DFT results

formula	symmetry	method	remark	calculated band gap Eg [eV]	experimental value
GeSe2	No. 122	G0W0 with spin-orbit coupling	-	3.01	GeSe2 (amorphous): optical gap = 2.2 eV (optical absorption)
Rb2Rh3Te6	No. 12	r2SCAN+rVV10	-	0.00	-
RaSb2O6	No. 63	HSE06	-	3.15	-
ZnGaAsS	R3m	an optimally tuned hybrid with spin-orbit coupling	-	2.03	-
ScInF6	No. 148	r2SCAN	-	6.91	-
cation-ordered wurtzite Zn3WN4	-	DD-RSH-CAM with spin-orbit coupling	-	4.21	band gap = 4.0 eV (powder, diffuse reflectance)
LiSc2Pt2	P4/mbm	r2SCAN	-	0.00	-
TlBiTe2	No. 166	HSE06	without spin-orbit coupling	0.76	-
Ag2CdSiSe3S	No. 8	HSE06	-	1.47	-
Na4Hf5O12	No. 164	HSE06	-	3.94	-
La4O4Se3	No. 38	HSE06	-	2.21	band gap = 1.89 eV (diffuse reflectance)
pyrophyllite dehydroxylate (Al2Si4O11)	-	DD-RSH-CAM	-	9.13	-
NiSnF4	C2/c	r2SCAN+U	-	3.50	-
SrPd3P2	No. 12	r2SCAN	-	0.00	-
CaAuBi	No. 186	r2SCAN+rVV10	-	0.00	-
ordered NaIn0.5Al0.5Te2	No. 82	G0W0 with spin-orbit coupling	-	2.90	-
RbCd(SCN)3	No. 14	HSE06	-	4.44	-
CdSe	No. 186	HSE06	-	1.49	CdSe (hexagonal (α)): band gap = 1.7 eV (direct)
Cd3BeS4	No. 121	HSE06 with spin-orbit coupling	-	2.69	-
Ge2SeS	P21/m	r2SCAN	-	0.78	Ge2SeS (alloy, Pnma): band gap = 1.28 eV (optical absorption)
LaZnPO	No. 129	HSE06	-	1.48	band gap = 1.5 eV (approximate)
CdInCrS4	Imma	HSE06	-	2.40	-
Sr3Al2O6	No. 148	PBE0	-	5.66	Sr3Al2O6 (Pa-3): band gap = 6.3 eV
Mn2TaSe6	No. 12	r2SCAN+U	-	0.00	-
Cu4FeGe2S7	No. 5	HSE06	-	1.85	-
HgZn3Te4	Pmn21	r2SCAN	-	1.14	-
KSrAg2Te4	No. 9	HSE06	-	0.10	-
V3MoO6	No. 155	HSE06	-	0.65	-
AgHg2GaSe2S2	Cm	HSEsol	-	0.55	-
ordered Cd0.25Zn0.75O	No. 215	HSE06	-	1.92	Cd0.25Zn0.75O (alloy, P63mc): band gap = 2.46 eV (film, near-band-edge luminescence)
ordered CaTe0.25S0.75	No. 160	G0W0 with spin-orbit coupling	-	3.53	-
Cd2GeSe4	No. 82	DD-RSH-CAM with spin-orbit coupling	-	2.14	-